Simulation summary

Calculations on rhombohedral NaSbSe2 (space group R-3m) (under biaxial strain of +0.75% in the (11-20) plane) with r2SCAN meta-GGA yield a volume per atom of 26.1 A^3/atom.
With Stillinger-Weber (force field), we obtain for monoclinic Zn3HgSe2Te2 (space group Pm) a volume per atom of 26.8 A^3/atom.
With HISS+SOC, we obtain for Ag2Pd3Zn (space group P4/mmm) a volume per atom of 15.6 A^3/atom.
With OFR2, we obtain for hexagonal AlYGe (space group P-62m) a volume per atom of 19.9 A^3/atom. In experiments on AlYGe (Cmcm), the volume is 20.31 Å³/atom (diffraction).
Calculations on trigonal Zn2HgCd3S6 (space group P3m1) with DFT-LDA yield a volume per atom of 22.0 A^3/atom.
Calculations on rhombohedral Zn5S3Se2 (space group R3m) with GGA-PBEsol yield a volume per atom of 20.4 A^3/atom.
With GGA-PBEsol, we obtain for LaCu2ZnHg (space group F222) a volume per atom of 18.9 A^3/atom.
With WC, we obtain for TiGeP2O (space group Cc) (remark: doubtful: this method may have relaxed the cell to another structure than the given one) a volume per atom of 18.9 A^3/atom.
With GGA-PBEsol, we obtain for tetragonal RbCl2F (space group P4/mmm) (uniaxial [100] strain of +0.5%) a volume per atom of 26.7 A^3/atom.
With r2SCAN meta-GGA, we obtain for orthorhombic GaInP2 (space group Pmc21) a volume per atom of 22.9 A^3/atom.
Calculations on orthorhombic perovskite bismuth indate (space group Pna21) (under biaxial strain of +1% in the (010) plane) with HSE06 hybrid DFT yield a volume per atom of 14.3 A^3/atom. Measurements on unstrained BiInO3 (Pna21) find a volume of 13.99 Å³/atom (diffraction).
Calculations on M'-LuTaO4 (space group P2/c) with GGA-PBEsol yield a volume per atom of 11.8 A^3/atom. In the lab, it shows a volume of 11.92 Å³/atom (diffraction).